DFT results

Q: What does PBEsol give for Sr2HfSnO6 in I4/m (-1% biaxial strain in the (001) plane)?
A: The perpendicular strain ε_⊥ along the (001) normal is 0.619 %.

Task: estimate the PBEsol result for monoclinic Ni₂PdIrSi₂Ge₂ in Pm (-1.5% biaxial strain in the (001) plane).
Answer: mean atomic volume 13.6 A^3/atom

Q: What does RPBE give for monoclinic Pt₄RuMoSi₆ in Pm?
A: The electronic density of states near the Fermi level (within about 0.4 eV) is 0.289 states/eV per atom.

Task: estimate the r2SCAN result for cubic TaGe in F-43m.
Answer: mean atomic volume 24.7 A^3/atom

Q: What does PBE give for cubic ZnCd₃Se₄ in P-43m?
A: The theoretical VBM–CBM gap is 0.58 eV.

Task: estimate the PBEsol result for CaSrHf2O6 in P4/mmm.
Answer: enthalpy of formation -3.41 eV per atom

Task: estimate the PW91 result for Mg3Zn5O8 in Pm (-1% uniaxial strain along [001]).
Answer: theoretical VBM–CBM gap 1.79 eV

Q: What does PBEsol give for rhombohedral NbTaCN in R-3m (R-3m order with 38% unlike pairs)?
A: The mass per unit volume is 11.49 g/cc, the mean distance to the closest neighbouring atom is 2.182 Å, the lattice constant a is 3.125 Å and the c lattice constant is 61.45 Å.

Q: What does r2SCAN give for WMo in Ama2 (+1.6% biaxial strain in the (010) plane)?
A: The lattice constant a is 5.142 Å, the lattice parameter b is 7.027 Å, the c lattice constant is 7.243 Å, the mass per unit volume is 14.20 g/cc, the mean distance to the closest neighbouring atom is 2.598 Å and the shortest W–neighbor distance in the first coordination shell is 2.520 Å.

Q: What does PBE give for a freestanding sheet of ScBiSeTe₂ (remark: doubtful)?
A: The CBM depth below vacuum is 4.88 eV.

Q: What does rev-vdW-DF2 give for hexagonal W₂NbTaSe₈ in P-6m2?
A: The theoretical VBM–CBM gap is 0.00 eV.

Task: estimate the WC result for hexagonal Au₂Th in P6/mmm (at 3 GPa) (remark: doubtful).
Answer: average Fermi velocity 4.548 10⁵ m/s

Task: estimate the GLLB-SC result for tetragonal ZrHf₃O₈ in P-4m2 (+3% biaxial strain in the (110) plane).
Answer: theoretical E_g^dir 7.342 eV

Q: What does revPBE+D3(BJ) give for GaAl4As4Sb in R3m (remark: doubtful: it includes the strain energy of another functional's geometry)?
A: The enthalpy of formation is -0.27 eV per atom.

Q: What does RPBE give for cubic SnCo₂Ag in F-43m?
A: The enthalpy of formation is 0.36 eV per atom.

Measurements on GaAl2N3 (alloy, P63mc) find a band gap of 4.87 eV (film, optical transmittance and reflectance).
Task: estimate the PBE0@PBE result for GaAl2N3 in C222 (+3% biaxial strain in the (100) plane).
Answer: theoretical VBM–CBM gap 4.85 eV

Q: What does PBE give for tetragonal Sr₄As₂O in I4/mmm?
A: The CBM effective mass is 0.23 m0.

Q: What does RPBE give for trigonal Sn₃C in P3m1?
A: The enthalpy of formation is 0.56 eV per atom.

Q: What does PBEsol give for orthorhombic SnFeBa₂O₆ in Cmmm?
A: The mean atomic volume is 13.2 A^3/atom.

When unstrained TiN (cubic, Fm-3m) is measured, the bulk modulus is 325 GPa.
Task: estimate the PBE result for titanium nitride (on the lattice of InN).
Answer: bulk modulus B_0 42 GPa

Task: estimate the PBE result for tetragonal Rb₃CsF₂Br₂ in I4/mmm.
Answer: softest optical mode frequency at q = 0 (negative if unstable) -81.30 cm-1, orientationally averaged electronic relative permittivity ε_r,∞ 2.263, directionally averaged long-wavelength refractive index 1.504 and birefringence n_∥ − n_⊥ relative to the optic axis -0.007

Task: estimate the PBEsol result for hexagonal Li₈GeO₆ in P6₃cm.
Answer: theoretical E_g^dir 3.613 eV

Q: What does LDA give for rhombohedral ZnHgSe₂ in R-3m (remark: doubtful: it includes the strain energy of another functional's geometry)?
A: The enthalpy of formation is -0.22 eV per atom.

Task: estimate the PBE result for tetragonal NiHoAs₂ in P4/nmm.
Answer: lattice constant a 3.951 Å and c lattice constant 9.323 Å

Task: estimate the PBE+D3(BJ) result for WTaS2Se2 in P3m1 (on the lattice of WReS2Se2).
Answer: electronic density of states near the Fermi level (within about 0.2 eV) 0.464 states/eV per atom

Q: What does revPBE give for ZrWSn2Se4S4 in C2/m (+0.75% biaxial strain in the (100) plane)?
A: The elastic strain energy is 0.434 meV atom⁻¹ and the avg. in-plane stress (+ = tension) is 0.397 GPa.

Task: estimate the PBEsol result for cubic PbCuCoMn in F-43m.
Answer: electronic density of states near the Fermi level (within about 0.2 eV) 0.815 states/eV per atom, average Fermi velocity 3.544 10⁵ m/s, spin polarization near the Fermi level -29.88 % and highest spin moment of any atom 3.374 μ_B

Task: estimate the r2SCAN result for trigonal Co₂Na₁₄O₉ in P-3.
Answer: theoretical gap between occupied and unoccupied bands at the sampled k-points (may overestimate the band gap, reported as 0 below 0.1 eV) 0.46 eV

Task: estimate the r2SCAN result for monoclinic W₃Nb₂TaC₅ in Cm (+2% biaxial strain in the (010) plane).
Answer: electronic density of states near the Fermi level (within about 0.4 eV) 0.387 states/eV per atom, elastic strain energy 14.71 meV atom⁻¹ and avg. in-plane stress (+ = tension) 9.800 GPa

Q: What does r2SCAN give for L12 GaPt₃?
A: The elastic constant C44 is 102.8 GPa, the Hill-averaged Poisson ratio is 0.337, the longitudinal sound speed in the polycrystalline material is 4.429 km s⁻¹, the isotropic aggregate V_S is 2.196 km s⁻¹ and the Debye temperature (elastic) is 298.0 K.

Q: What does MACE-MPA-0 (machine-learned potential) give for rhombohedral Hg₄CdS₅ in R3m?
A: The enthalpy of formation is -0.24 eV per atom.

Task: estimate the PBE result for rutile TiO2 in P42/mnm (-0.8% uniaxial strain along [001]).
Answer: elastic strain energy 0.767 meV atom⁻¹ and uniaxial stress (+ tensile, − compressive) -3.055 GPa